DFT results

- NaCl-type barium monoselenide: r2SCAN+rVV10 average volume per atom 36.1 Å3/atom [measured: volume = 35.94 Å³/atom (diffraction)]
- chalcopyrite zinc tin diphosphide (space group I4̄2d, #122): B3LYP E_f -0.29 eV atom⁻¹ [measured: formation enthalpy = -86.6 kJ/mol, or -0.224 eV/atom]
- A15 triniobium aluminide: PBE lattice parameter a 5.196 angstrom [measured: a = 5.187 Å (experimental column of Table I)]
- Cs₂PdSe₈ (space group I4₁/acd, #142): revTPSS average volume per atom 34.6 Å3/atom
- Ba6BiB3S12 (space group P21/c): PBE lattice parameter a 13.053 angstrom, cell parameter along the b axis 21.265 angstrom, lattice constant c 8.551 angstrom, lattice angle β 102.12 deg
- tin hypothiodiphosphate (space group Pc, #7), structure from r2SCAN relaxation: r2SCAN with independent particles and HSE06's gap, where absorption reaches 1 per μm (remark: by direct transitions alone, 0.18 eV above the indirect gap) computed optical gap E_opt 3.00 eV
- sodium beta-alumina (NaAl₁₁O₁₇): HSEsol lattice parameter a 5.563 angstrom, lattice constant c 22.454 angstrom [measured: a = 5.58, c = 22.45 Å (β-alumina)]
- niningerite (magnesium sulphide): PBE+D3 B0 81 GPa [measured: bulk modulus = 78.9 GPa]
- ruthenium diselenide (space group Pa3̄, #205): B3LYP average volume per atom 18.5 Å3/atom [measured: volume = 17.41 Å³/atom (diffraction)]
- Pb₅S₂I₆ (space group C2/m, #12): B3LYP (remark: it relaxed far from the starting structure) lattice parameter a 15.969 angstrom, cell parameter along the b axis 4.605 angstrom, lattice constant c 15.521 angstrom, lattice angle β 100.01 deg [measured: a = 14.338, b = 4.437, c = 14.552 Å (single crystal, single-crystal X-ray diffraction, on the paper's own axes)]
- strontium dinitrate (space group Pa3̄, #205): BEEF-vdW average volume per atom 14.1 Å3/atom [measured: volume = 13.09 Å³/atom (diffraction)]
- barite (barium sulphate): PBEsol average volume per atom 14.3 Å3/atom [measured: volume = 14.44 Å³/atom (293 K, diffraction)]